Cr$_{2}$F$_{5}$ (chromium fluoride) [C2/c] / r2SCAN+rVV10 / largest atomic magnetic moment: 3.02 μ_B / magnetization: 0.00 T / energetic preference for ferromagnetism over the lowest-lying alternative ordering: -9 meV per magnetic atom [experimental value: ordered moment 3.59 μB (for Cr, 2 K, neutron powder diffraction)]
PdOsCl$_{7}$ (palladium osmium chloride) [P4$_{2}$/mmc] / r2SCAN / largest atomic magnetic moment: 1.10 μ_B / magnetization: 0.00 T / magnitude of the spin polarisation P at the Fermi energy: 0.0 %
CoFeVO$_{5}$ (cobalt iron vanadium oxide) [C2/c] / r2SCAN+U / largest atomic magnetic moment: 3.94 μ_B / magnetization: 0.00 T / energetic preference for ferromagnetism over the lowest-lying alternative ordering: -79 meV per magnetic atom
monoclinic Na4CuTeO6 [C2/m] / r2SCAN / largest atomic magnetic moment: 0.63 μ_B / magnetization: 0.00 T / energetic preference for ferromagnetism over the lowest-lying alternative ordering: -20 meV per magnetic atom
TiMnAu intermetallic [P4/nmm] / r2SCAN / largest atomic magnetic moment: 3.95 μ_B / magnetization: 0.00 T / magnitude of the spin polarisation P at the Fermi energy: 0.0 % / energetic preference for ferromagnetism over the lowest-lying alternative ordering: -275.3 meV per magnetic atom
Ac$_{2}$CoMnO$_{6}$ (actinium cobalt manganese oxide) [C2/m] / r2SCAN+U / largest atomic magnetic moment: 2.78 μ_B / magnetization: 0.57 T
CeCo2Ni2Si [Cccm] / r2SCAN (remark: the magnetic order is undecided) / largest atomic magnetic moment: 1.32 μ_B / magnetization: 0.00 T / magnitude of the spin polarisation P at the Fermi energy: 0.0 % / energetic preference for ferromagnetism over the lowest-lying alternative ordering: -4 meV per magnetic atom
double perovskite Y$_{2}$CoRuO$_{6}$ / r2SCAN / largest atomic magnetic moment: 2.45 μ_B / magnetization: 0.00 T / energetic preference for ferromagnetism over the lowest-lying alternative ordering: -37 meV per magnetic atom [experimental value: ordered moment 1.71 μB (for Co)]
WReO$_{4}$ (tungsten rhenium oxide) [P2$_{1}$] / r2SCAN / largest atomic magnetic moment: 0.36 μ_B / magnetization: 0.00 T / magnitude of the spin polarisation P at the Fermi energy: 0.0 % / energetic preference for ferromagnetism over the lowest-lying alternative ordering: -24 meV per magnetic atom
zinc blende MnAs / r2SCAN / largest atomic magnetic moment: 3.93 μ_B / magnetization: 1.00 T / magnitude of the spin polarisation P at the Fermi energy: 100 % / energetic preference for ferromagnetism over the lowest-lying alternative ordering: 64.6 meV per magnetic atom [experimental value: MnAs (P63/mmc): ordered moment 3.3 μB (for Mn, at 4 K, by neutron diffraction), saturation magnetisation 0.842 T (298 K)]
Gd$_{6}$Te$_{2}$S$_{7}$ [P$\bar{3}$1m] / r2SCAN+D3 / largest atomic magnetic moment: 6.96 μ_B / magnetization: 0.00 T / energetic preference for ferromagnetism over the lowest-lying alternative ordering: -2 meV per magnetic atom
Mn2V3O8 [R-3] / r2SCAN+U (remark: the magnetic order is undecided) / largest atomic magnetic moment: 3.98 μ_B
NiCoF$_{6}$ (nickel cobalt fluoride) [R$\bar{3}$] / HSE06 / largest atomic magnetic moment: 1.75 μ_B / magnetization: 0.38 T / energetic preference for ferromagnetism over the lowest-lying alternative ordering: 20 meV per magnetic atom
trigonal RbVMo2O8 [P-3m1] / r2SCAN (remark: the magnetic order is undecided) / largest atomic magnetic moment: 1.39 μ_B / magnetization: 0.11 T
BaCoGeO4 [Cc] / r2SCAN+U / largest atomic magnetic moment: 2.47 μ_B / magnetization: 0.00 T / energetic preference for ferromagnetism over the lowest-lying alternative ordering: -1 meV per magnetic atom
Ni$_{21}$Ga$_{2}$B$_{6}$ (nickel gallium boride) [Fm$\bar{3}$m] / r2SCAN (remark: the magnetic order is undecided) / largest atomic magnetic moment: 0.69 μ_B / magnetization: 0.08 T / magnitude of the spin polarisation P at the Fermi energy: 33 %
CeTc$_{2}$P$_{2}$ (cerium technetium phosphide) [I4/mmm] / PBE / largest atomic magnetic moment: 0.51 μ_B / magnetization: 0.00 T / magnitude of the spin polarisation P at the Fermi energy: 0.0 % / energetic preference for ferromagnetism over the lowest-lying alternative ordering: -3 meV per magnetic atom
Fe3ZnC [Pm-3m] / PBE / largest atomic magnetic moment: 1.34 μ_B / magnetization: 0.89 T / magnitude of the spin polarisation P at the Fermi energy: 85 % / energetic preference for ferromagnetism over the lowest-lying alternative ordering: 49 meV per magnetic atom
BaAcCu$_{2}$O$_{5}$ (barium actinium copper oxide) [P4/mmm] / r2SCAN (remark: the magnetic order is undecided) / largest atomic magnetic moment: 0.30 μ_B / magnetization: 0.00 T / magnitude of the spin polarisation P at the Fermi energy: 0.0 % / energetic preference for ferromagnetism over the lowest-lying alternative ordering: -2 meV per magnetic atom
CoRuP (cobalt ruthenium phosphide) [F$\bar{4}$3m] / r2SCAN / largest atomic magnetic moment: 0.57 μ_B / magnetization: 0.00 T / magnitude of the spin polarisation P at the Fermi energy: 0.0 % / energetic preference for ferromagnetism over the lowest-lying alternative ordering: -3 meV per magnetic atom
Mn$_{2}$FeIrSi (manganese iron iridium silicide) [P2$_{1}$] / r2SCAN / largest atomic magnetic moment: 3.71 μ_B / magnetization: 1.11 T / magnitude of the spin polarisation P at the Fermi energy: 4 % / energetic preference for ferromagnetism over the lowest-lying alternative ordering: -36 meV per magnetic atom
CaMnO$_{3}$ (calcium manganese oxide) [Imma] / r2SCAN+U / largest atomic magnetic moment: 2.52 μ_B / magnetization: 0.00 T / energetic preference for ferromagnetism over the lowest-lying alternative ordering: -30.3 meV per magnetic atom [experimental value: CaMnO3 (perovskite, Pnma): ordered moment 2.7 μB (for Mn, 97% of Mn as Mn4+)]
Sm$_{3}$FeO$_{6}$ (samarium iron oxide) [Cmc2$_{1}$] / r2SCAN+U (remark: 4f moments left out) / largest atomic magnetic moment: 3.74 μ_B / magnetization: 0.41 T / energetic preference for ferromagnetism over the lowest-lying alternative ordering: 1 meV per magnetic atom
Mn$_{3}$F$_{8}$ (manganese fluoride) [P2$_{1}$/c] / r2SCAN+U+rVV10 / largest atomic magnetic moment: 4.15 μ_B / magnetization: 1.06 T / energetic preference for ferromagnetism over the lowest-lying alternative ordering: 3 meV per magnetic atom